First-principles data

formula; space group; system; method; remark; result; observed
RbAgSnCl6; P312; -; DSH; -; computed band gap 5.9 eV; -
NiPtPd8Bi2; C2/m; -; DFT-r2SCAN; without LO-TO splitting; maximum zone-center phonon frequency (no LO-TO splitting) 194 cm⁻¹; -
La2PdZnAs2O2; P-4m2, tetragonal; +1.6% uniaxial deformation along [100], cell otherwise fixed; rev-vdW-DF2; -; average DOS within approximately ±0.2 eV of the Fermi level 0.452 states/eV per atom; -
Ta2CoAl3; R-3m, rhombohedral; -; DFT (LDA); -; heat of formation -0.4 eV atom⁻¹; -
MgAg2SnS4; P-42m, tetragonal; -; DFT-PBEsol; -; bulk elastic modulus 61 GPa; -
Ba2Rh; P63mc, hexagonal; -; HSE12; -; "average DOS within approximately ±0.2 eV of the Fermi level 0.516 states/eV per atom; G_Hill 5.29 GPa; Young's modulus (Voigt–Reuss–Hill average) 13.76 GPa; C11 31.77 GPa; C12 12.89 GPa; C13 4.95 GPa"; -
Ni2SnSb; P-6m2, hexagonal; under biaxial strain of +2.4% in the (0001) plane, other dimensions fixed; DFT-r2SCAN; -; "average distance from each atom to its closest neighbor 2.577 Å; shortest Sn nearest-neighbour distance 2.656 Å; longest Sn–neighbour distance in the first coordination sphere 2.656 Å"; -
LiSnSb; P3m1, trigonal; -; rev-vdW-DF2; -; heat of formation -0.2 eV atom⁻¹; -
Heusler MnNi2Al; -; -; DFT-r2SCAN; -; "lattice constant a 5.765 Å; volumetric mass density 6.910 g/cm^3; average distance from each atom to its closest neighbor 2.496 Å"; a = 5.818 Å (powder, X-ray diffraction)
NbCoMo4; Cmmm; -; SevenNet-l3i5 (machine-learned potential); -; volume 16 Å³/atom; -
ZnIn2SnN4; I-4, tetragonal; -; DFT-PBEsol; -; volume 14 Å³/atom; -
Ti2CrFe; Fm-3m, cubic; -; RPA@PBEsol; doubtful: it includes the strain energy of another functional's geometry; heat of formation -0.1 eV atom⁻¹; -
Mn2AlPd9; P-3m1; -; MACE-MPA-0 (machine-learned potential); -; "transverse wave speed c_T in a polycrystalline solid 2.329 km s⁻¹; Debye temperature from elastic wave velocities 313.7 K"; -
ordered Rb0.5K0.5AuSe0.5S0.5; Amm2, orthorhombic; biaxially strained by -1% in the (001) plane; DFT-r2SCAN; -; "longest S–neighbour distance in the first coordination sphere 2.318 Å; ε_zz (z normal to the (001) plane) 0.681 %"; -
Sr3Ti2SnO9; P-3m1, trigonal; uniaxially strained by -2.4% along [11-20]; DFT-PBEsol; -; computed band gap 2.6 eV; -
ordered Mg0.8Zn0.2S; I-4m2, tetragonal; -; DFT-HSE06; -; computed band gap 4.2 eV; -
LaAu2Ge2; I4/mmm; -; WC; -; volume 21 Å³/atom; -
CaLaCu2As2; P-3m1; -; DFT-r2SCAN; doubtful: the average over energy may be far from the value at the Fermi level itself, and can even change the other way; average DOS within approximately ±0.2 eV of the Fermi level 0.309 states/eV per atom; -
MgIrPtZn; F-43m, cubic; -; DFT-r2SCAN; -; "lattice constant a 6.112 Å; volumetric mass density 13.87 g/cm^3; average distance from each atom to its closest neighbor 2.647 Å"; -
Ti2PtS4Se2; P3m1, trigonal; -; r2SCAN+D3(BJ); -; heat of formation -1.2 eV atom⁻¹; -
RbScC2S5O; P1, triclinic; -; DFT-PBEsol; -; bulk elastic modulus 22 GPa; -
La2PtGe; Amm2, orthorhombic; -; DFT-HSE06; -; bulk elastic modulus 73 GPa; -
BeOsGe; I4mm, tetragonal; -; DFT-PBEsol; -; volume 12 Å³/atom; -
InGa3Al2Sb6; Pmm2; -; PET-OMAD-S+D3(BJ) (machine-learned potential); -; heat of formation 0.0 eV atom⁻¹; -